| formula | space group | system | method | remark | result | experimental value |
|---|---|---|---|---|---|---|
| intermetallic YNiCu | Pmma | - | SevenNet-0 (machine-learned potential) | doubtful: it relaxed to a cell whose proportions differ from the given one's by over 8% | formation energy -0.34 eV per atom | - |
| intermetallic Pt5Ga3 | Pbam | - | HSE06 | - | volume 14.8 Å³ per atom | Pt5Ga3 (Cmmm): volume = 14.74 Å³/atom (diffraction) |
| intermetallic CoCu6 | R-3 | - | PBEsol | - | elastic constant C13 105.8 GPa; elastic constant C33 305.9 GPa; elastic constant C44 55.81 GPa; largest spin moment on one atom 1.327 μB; Poisson's ratio (Hill average) 0.333; longitudinal speed of sound in a polycrystal 5.282 km/s | - |
| Gd2CN2O2 | P-3m1 | on the lattice of Nd2CN2O2 | PBEsol+SOC | - | largest spin moment on one atom 6.741 μB; largest orbital moment on one atom, in size 0.016 μB | - |
| CoNiAl2 | P4/mmm | - | SevenNet-0 (machine-learned potential) | - | lowest optical phonon at the zone centre (negative if imaginary) 145.9 cm⁻¹ | - |
| Mg3TaAu4 | P4/mmm | - | MACE-MPA-0 (machine-learned potential) | - | shear modulus (Hill average) 34.15 GPa; Young's modulus (Hill average) 91.81 GPa; elastic constant C11 122.3 GPa; elastic constant C12 80.74 GPa; elastic constant C13 90.72 GPa; elastic constant C33 116.4 GPa | - |
| gold mercury gallium sulfide (AuHg2GaS4) | I-42m | - | PBEsol | - | formation energy -0.30 eV per atom | - |
| anticotunnite Li2O | - | -3% biaxial strain in the (100) plane | MN15 | - | calculated smallest direct gap 9.994 eV | - |